{"compound": "Lu2ScNbO7", "space_group": "Cmcm", "method": "MACE-MPA-0 (machine-learned potential)", "volume [A^3/atom]": 12.5}
{"compound": "COSe", "space_group": "R3m", "system": "at a pressure of 1 GPa", "method": "r2SCAN+D3(BJ)", "calculated band gap [eV]": 4.06}
{"compound": "ordered Cu5Al0.5In0.5", "space_group": "P-62m", "method": "r2SCAN", "lattice parameter along the a axis [Å]": 4.509, "cell parameter along the c axis [Å]": 8.503, "density [g/cc]": 8.620, "average distance from each atom to its closest neighbor [Å]": 2.557, "minimum distance from Cu to its nearest neighbors [Å]": 2.537, "distance from Cu to its farthest first-shell neighbor [Å]": 2.682}
{"compound": "V4ZnC2As", "space_group": "P-6m2", "method": "LDA", "remark": "doubtful: it includes the strain energy of another functional's geometry", "ΔEf [eV per atom]": -0.50}
{"compound": "Sr2Cu2HgO2Se2", "space_group": "I4/mmm", "method": "GAM", "volume [A^3/atom]": 20.6}
{"compound": "Zr2TiS6", "space_group": "P-31m", "method": "r2SCAN", "remark": "doubtful: it includes the strain energy of another functional's geometry", "ΔEf [eV per atom]": -1.69}
{"compound": "Cr3Pt", "space_group": "Pm-3m", "method": "r2SCAN", "ΔEf [eV per atom]": 0.26}
{"compound": "Zr6AuSn", "space_group": "Pm-3", "method": "PET-OMAD-S (machine-learned potential)", "ΔEf [eV per atom]": -0.41}
{"compound": "Pt2Cu2Zn", "space_group": "R-3m", "method": "HSE06", "electronic density of states near the Fermi level (within about 0.2 eV) [states/eV per atom]": 0.303}
{"compound": "Ir7Ni3", "space_group": "C2/m", "system": "+0.75% biaxial strain parallel to (001)", "method": "r2SCAN", "remark": "doubtful", "net magnetization [Bohr magnetons per atom]": 0.45}
{"compound": "FeCo3Zn4", "space_group": "P4/mmm", "system": "on the lattice of FeCo3Al4", "method": "PBEsol", "electronic density of states near the Fermi level (within about 0.2 eV) [states/eV per atom]": 1.115, "spin polarization near the Fermi level [%]": -72.16, "maximum local spin moment [μB]": 2.229}
{"compound": "SrNbNO2", "space_group": "I4/mcm", "method": "r2SCAN", "bulk modulus [GPa]": 186}
{"compound": "Fe3PdNi12", "space_group": "P4/mmm", "method": "r2SCAN+rVV10", "volume [A^3/atom]": 10.9}
{"compound": "PdGeS", "space_group": "Pca21", "method": "HSE06", "ΔEf [eV per atom]": -0.52}
{"compound": "Li4CrFe3O8", "space_group": "P2/m", "system": "-2.4% biaxial strain parallel to (001)", "method": "r2SCAN", "calculated band gap [eV]": 0.21}
{"compound": "MgNi2Al", "space_group": "P63/mmc", "method": "vdW-DF-cx", "ΔEf [eV per atom]": -0.33}
{"compound": "Ag2HfS2Se", "space_group": "C2/m", "system": "-2% uniaxial strain along [010]", "method": "PET-OMat-S (machine-learned potential)", "strain energy [meV/atom]": 1.718, "axial stress under uniaxial loading (tensile positive) [GPa]": -1.174}
{"compound": "Ag3VSSe3", "space_group": "R3m", "method": "optB88-vdW", "volume [A^3/atom]": 28.7}
{"compound": "BeSnPSb", "space_group": "Cc", "system": "at the lattice parameters of BeSnPAs", "method": "SCAN", "electronic density of states near the Fermi level (within about 0.2 eV) [states/eV per atom]": 0.015}
{"compound": "CrB-type YGe", "space_group": "Cmcm", "method": "HSE06", "electronic density of states near the Fermi level (within about 0.2 eV) [states/eV per atom]": 0.394, "average vF [10⁵ m/s]": 6.011}
{"compound": "Mn2Pd5Si", "space_group": "Pbam", "system": "at the lattice parameters of Mn2Ni5Si", "method": "PBEsol", "net magnetization [Bohr magnetons per atom]": 1.06}
{"compound": "BaPbHf2O6", "space_group": "Pmm2", "method": "MACE-MPA-0 (machine-learned potential)", "remark": "without LO-TO splitting", "maximum zone-center phonon frequency (no LO-TO splitting) [cm-1]": 710}
{"compound": "Rb2MnCl4", "space_group": "I4/mmm", "method": "rSCAN", "net magnetization [Bohr magnetons per atom]": 0.71}
{"compound": "C10F8", "space_group": "P21/c", "expt.": "volume 11.76 Å³/atom (100 K, diffraction)", "method": "HSE06+D3(BJ)", "volume [A^3/atom]": 12.8}